Computed values

BiInSb (space group P63/mmc, no. 194) by DFT-LDA (remark: doubtful: it includes the strain energy of another functional's geometry) => energy of mixing from InBi2 and InSb2 in the P6/mmm structure 1.594 meV/atom
Al4CoIrRh2 (space group R-3m, no. 166), (11-20)-oriented surface, 8.3 Å thick by HSE06 hybrid DFT => work function 4.89 eV
AlHfRh (space group Pnma, no. 62), (1 0 0)-oriented surface, 12.6 Å thick by DFT (PBEsol) => surface energy 2.08 J/m2
Al2AuCa (space group Cmcm, no. 63), zinc atom occupying an aluminum lattice site (ZnAl), on 1 of 16 sublattice sites by HSE06 hybrid DFT => substitution energy 0.30 eV
CrFePt6 (space group P4/mmm, no. 123) by r2SCAN meta-GGA => magnetic moment 1.01 μB/atom
NaNiO2 (space group Pmmn, no. 59) by r2SCAN+rVV10 => volume 9.6 Å³/atom [observed: NaNiO2 (C2/m): volume = 9.98 Å³/atom (diffraction)]
Al2BaMg6 (space group P4/mmm, no. 123), cadmium atom occupying a magnesium lattice site (CdMg) (12-fold site), on 1 of 48 sublattice sites by DFT (PBEsol) => density of states within about 0.4 eV of the Fermi level 0.442 states/eV per atom
Mg2PdSn2, (101) slab, around 9 Å in thickness, indices relative to the ordered structure's axes by HSE06 hybrid DFT => density of states within about 0.2 eV of the Fermi level 0.168 states/eV per atom